Calculated properties

GGA-PBEsol predicts that Mo5Zr in Cmmm, #65 has a lowest optical phonon frequency at Γ (imaginary shown as negative) of 174.7 cm^-1, an electron-phonon mass enhancement parameter λ of 0.269 and an electron mean free path (EMFP) at 300 K of 14.89 nm. GGA-PBEsol gives Al2CdTe4 in I422, #97 a D(E) averaged from about 0.2 eV below to about 0.2 eV above E_F of 0.223 states/eV per atom. r²SCAN gives Zr3HfB4 in Cm, #8 an average distance between Hf and its 7 nearest neighbours of 2.576 Å and an average distance between Zr and its 7 nearest neighbours of 2.585 Å. r2SCAN+D3(BJ) predicts that HHgCl3 in P-1, #2 (remark: without LO-TO splitting) has a top zone-centre optical mode of 2703 cm^-1. HSE gives AuAgTa10 in C2/m, #12 a ΔH_f of 0.1 eV/atom. optB88-vdW gives Mo5W in Cmmm, #65 a D(E) averaged from about 0.2 eV below to about 0.2 eV above E_F of 0.619 states/eV per atom. r2SCANh predicts that Ti2ZrO6 in Cm, #8 has a calculated electronic band gap of 4.3 eV. HSE predicts that Be2Cd2STe3 in P-4m2 has a calculated electronic band gap of 1.8 eV. HSE gives BeCu2SiS4 in I-42m (+3% biaxial strain in the (100) plane, other dimensions held) a calculated electronic band gap of 2.6 eV. r²SCAN predicts that ZnMgTe2 in Pmc2_1, #26 has a static dielectric constant ε_0 of 9. HISS predicts that Mg2Ge2P3As in C2, #5 has an average volume per atom of 22 A^3/atom. HISS gives MnCrNb2 in Fm-3m, #225 (-1% [001] uniaxial strain) (remark: without LO-TO splitting) a top zone-centre optical mode of 303 cm^-1. r²SCAN predicts that Mg3CdS4 in P-43m (-2.25% uniaxial strain along [001], other dimensions held) has an energy relative to the unstrained structure of 2.997 meV per atom and a stress along the uniaxial loading direction (positive for tension) of -1.718 GPa. OFR2 gives Y4AsBiSb2 in Cmmm, #65 an average volume per atom of 28 A^3/atom. EAM (force field) predicts that TiCu2 in Cmcm (remark: doubtful: it relaxed to a cell whose proportions differ from the given one's by over 8%) has an average volume per atom of 14 A^3/atom. SevenNet-l3i5 (machine-learned potential) predicts that Na2H2SSe in Pm, #6 (remark: doubtful: it relaxed to a cell whose proportions differ from the given one's by over 8%) has a lowest optical phonon frequency at Γ (imaginary shown as negative) of 73.96 cm^-1. PET-MAD-S 1.6+D3(BJ) (machine-learned potential) gives cubic TiS2 in Fd-3m (-0.75% biaxial strain in the (110) plane) an energy relative to the unstrained structure of 0.822 meV per atom and an average in-plane normal stress (+ tensile, − compressive) of -0.956 GPa. GGA-PBEsol predicts that CsTaO3 in Pm-3m has an average volume per atom of 14 A^3/atom. HISS predicts that Fe3Si in Fm-3m, #225 (-0.8% [001] uniaxial strain) has a net magnetic moment μ of 2.1 μB per atom. As measured, unstrained Fe3Si (D0_3 (AlFe3 type), Fm-3m) has a saturation moment per atom of 1.21 μB (6.5 K). r²SCAN gives Al2MgSeS2Te in P1, #1 (remark: doubtful) a hole effective mass (harmonic mean over directions) of 1.097 m₀. LDA predicts that LiNbO3-type TiZnO3 ((0001) plane strained biaxially by -1.5%) has an average volume per atom of 10 A^3/atom. r2SCAN+SOC gives TaHfWC3 in Imm2, #44 a D(E) averaged from about 0.2 eV below to about 0.2 eV above E_F of 0.326 states/eV per atom. SOGGA predicts that SnSi6C in Pm has an average volume per atom of 18 A^3/atom. r2SCAN+D3(BJ) gives GaBNAs in P-6m2 (-0.5% biaxial strain in the (0001) plane) a strain perpendicular to the (0001) plane of 0.087 %. HSE12s predicts that AlIn2YN4 in Cmmm, #65 has a calculated electronic band gap of 1.6 eV. r2SCAN+SOC predicts that AgAlS2 in P-4m2 has an average volume per atom of 21 A^3/atom. Experiment gives AgAlS2 (P3m1) a volume of 18.14 Å³/atom (diffraction). MACE-MPA-0 (machine-learned potential) gives MoMgO4 in C2/c, #15 (remark: without LO-TO splitting) a top zone-centre optical mode of 811 cm^-1. PBEsol+U gives Zn3MgSe4 in Pmm2, #25 a hole effective mass (harmonic mean over directions) of 0.313 m₀. PET-MAD-S 1.6+D3(BJ) (machine-learned potential) gives AlZn2RbS4 in I-42m, #121 (remark: without LO-TO splitting) a top zone-centre optical mode of 465 cm^-1. GGA-PBEsol gives InAuGe2O6 in R3, #146 an average volume per atom of 11 A^3/atom. GGA-PBEsol gives BiCa3BaTe2Br in Immm, #71 a longitudinal acoustic velocity (polycrystalline average) of 3.441 km s⁻¹, a v_t (polycrystal) of 1.988 km s⁻¹ and a Debye temperature (elastic) of 202.8 K. HSE predicts that Al2GaInSb2As2 in Cm, #8 (+3.6% [010] uniaxial strain) has a unit-cell parameter a of 14.01 Å, a b lattice parameter of 4.400 Å, a c-axis lattice parameter of 7.319 Å, a ρ of 4.737 g/cm3, a mean NN distance of 2.554 Å and a minimum first-shell distance around Sb of 2.631 Å.